| compound | symmetry | system | measured | theory | result |
|---|---|---|---|---|---|
| WC-type niobium(III) nitride | - | - | NbN (δ, cubic, Fm-3m): band gap = 0 eV (a metal, no gap) | hybrid DFT (HSE06) | calculated bandgap energy 0.00 eV |
| triclinic Cl10 H6 Pb4 Si4 | P-1, #2 | -1.2% uniaxial strain along [100] | - | HSE06+D3(BJ) | CBM effective mass 0.94 mₑ |
| orthorhombic In1 S6 Y3 | Cmc2_1, #36 | -0.75% uniaxial strain along [100] | - | DFT (r2SCAN) | mean atomic volume 23.5 Å³/atom |
| monoclinic Ba1 S4 Ti1 | C2/c, #15 | +1% biaxial strain in the (100) plane | - | DFT (r2SCAN) | distance from sulfur to the furthest atom in its first coordination sphere 2.231 Å; perpendicular strain ε⊥ along the (100) normal -0.727 % |
| cubic Ag3 V1 | Pm-3m, #221 | - | - | DFT (r2SCAN) | C12 89.52 GPa; C44 49.01 GPa; largest on-site spin moment 2.798 μB; Poisson's ratio (Voigt–Reuss–Hill average) 0.364; vL (polycrystal) 3.919 km s⁻¹; polycrystalline transverse sound velocity 1.812 km s⁻¹ |
| monoclinic Cl5 Mn1 Sc1 | C2/c, #15 | spins up-down-up-down | - | BEEF-vdW | calculated bandgap energy 2.60 eV |
| tetragonal SrTa2O6 (strontium metatantalate) | P4/mmm, #123 | +1% biaxial strain in the (001) plane | unstrained SrTa2O6 (Pnma): volume = 13.12 Å³/atom (diffraction) | DFT-PBEsol | mean atomic volume 13.9 Å³/atom |
| hexagonal O6 Pb1 Te1 Ti1 | P-6c2, #188 | - | - | mBEEF | hole conductivity effective mass (directional harmonic mean) 0.666 mₑ |